Computed values

When A15 PtV3 [Pm-3n, No. 223] (-1.5% uniaxial strain along [110]) is calculated with CHGNet 0.3.0 (machine-learned potential), the minimum optical phonon frequency ω_min at the Γ point (imaginary modes negative) is -54.00 cm-1. Experimentally, Ga4CdSb4Te (alloy, F-43m) has a band gap of 0.8 eV (300 K, handbook value). When Ga4CdSb4Te [R3m, No. 160] is calculated with r²SCAN, the calculated bandgap is 0.32 eV. We ran LDA on WMoSe2S2 [P1] (remark: doubtful: it includes the strain energy of another functional's geometry) and found that its mixing enthalpy with respect to Cm WMoSe4 and Cm WMoS4 is -1.891 meV/atom. We ran r²SCAN on AlHfZr6 [P-6m2, No. 187] and found that its minimum optical phonon frequency ω_min at the Γ point (imaginary modes negative) is 86.93 cm-1. Measurements on unstrained AgInO2 (R-3m) find a volume of 14.63 Å³/atom (diffraction). When delafossite AgInO2 [R-3m] (-2.4% uniaxial strain along [1-100]) is calculated with HSE06, the V/N is 14.6 Å³ per atom. When 1T-ZrTe2 (+1% uniaxial strain along [11-20]) is calculated with rVV10, the V/N is 31.5 Å³ per atom. When Pt3W [I4/mmm, No. 139] is calculated with rMS-RPBEl, the ΔH_f is -0.29 eV/atom. We ran LDA on InNaK2I4 [P2/m, No. 10] (-0.75% uniaxial strain along [010]) and found that its ΔE vs. the undeformed cell is 0.080 meV/atom and its applied uniaxial stress (σ > 0 for tension) is -0.104 GPa. When CuLaOTe [P4/nmm, No. 129] is calculated with HSE06, the ΔH_f is -2.08 eV/atom. When InTaO4 [Cmmm] is calculated with AM05, the calculated minimum direct band gap is 2.459 eV. We ran PBEsol on SrCaNCl [R3m] and found that its minimum optical phonon frequency ω_min at the Γ point (imaginary modes negative) is 114.9 cm-1, its one-third of the trace of the high-frequency dielectric tensor is 4.816 and its long-wavelength index of refraction (isotropic average) is 2.194. When AlIn4Sb4As [Imm2, No. 44] is calculated with HSE06, the calculated bandgap is 0.47 eV. When ZnRbI3 [Cmc21, No. 36] is calculated with LDA (remark: doubtful: it relaxed to a cell whose proportions differ from the given one's by over 8%), the directional harmonic mean hole mass ⟨1/m_h*⟩⁻¹ is 0.765 m_e and the highest zone-center phonon frequency of the computed cell is 205.0 cm-1. We ran HSE06 on Sb2GaN2As [P3m1, No. 156] and found that its elastic constant C33 is 139.2 GPa, its elastic constant C44 is 44.25 GPa, its Hill-averaged Poisson ratio is 0.369, its polycrystalline P-wave velocity is 4.305 km/s, its isotropic aggregate V_S is 1.958 km/s and its elastic-constant Debye temperature T_D is 247.7 K. When SnPb2SeTe2 [Imm2, No. 44] is calculated with HSE06, the ΔH_f is -0.43 eV/atom. When NaK3C4N4 [Pm, No. 6] is calculated with G0W0+BSE, the E_b (lowest direct exciton) is 4.152 eV, the E_opt (first bright exciton) is 7.585 eV and the BSE refractive index at 589 nm is 1.314. When Al2InNAs2 [I-4m2, No. 119] is calculated with SevenNet-0 (machine-learned potential) (remark: without LO-TO splitting), the highest-frequency Γ mode without LO–TO splitting is 454 cm-1. When AuRb [Fm-3m, No. 225] (on the lattice of CsAu) is calculated with HSE06, the calculated bandgap is 2.85 eV. When Rb2AuAs [Cmcm] is calculated with RS-DDH, the calculated bandgap is 1.91 eV. We ran LDA on Ni2LaBaAs2 [P-3m1, No. 164] and found that its calculated bandgap is 0.00 eV. We ran r²SCAN on In8P7As [F-43m] and found that its minimum optical phonon frequency ω_min at the Γ point (imaginary modes negative) is 51.26 cm-1. We ran MN12-SX on Tl3VO4 [Imm2] and found that its calculated bandgap is 3.40 eV. When AlMo2TiN4 [P3m1, No. 156] is calculated with r2SCAN+SOC, the V/N is 11.6 Å³ per atom. When ScAgCs2Br6 [Fm-3m, No. 225] is calculated with r²SCAN, the minimum optical phonon frequency ω_min at the Γ point (imaginary modes negative) is 22.71 cm-1.